Simulation summary

DFT-HSE06 run on potassium metatitanate (Cmcm) (remark: without LO-TO splitting) finished: highest phonon wavenumber at q = 0 (without LO–TO splitting) = 836 cm-1
DD-r2SCANH with spin-orbit coupling run on Sr2GaNbO6 (R-3m) finished: theoretical energy band gap = 4.5 eV [experiment: Sr2GaNbO6 (I4/m): band gap 3.8 eV (powder, diffuse reflectance)]